Calculated properties

Experiment gives PtAl2 (Fm-3m) a volume of 17.20 Å³/atom (diffraction). Within r2SCAN meta-GGA, fluorite-type PtAl₂ in Fm-3m, No. 225 is found to have a volume per atom of 17.1 Å3/atom.
ordered Sn₀.₅Si₀.₅O₂ in P2₁/c, No. 14 (uniaxial strain ∥ [100]: -1%) was studied in rigid-ion Morse (force field), where its E(ε) − E(0) equals 1.092 meV per atom and its uniaxial stress (tension positive) equals -3.479 GPa.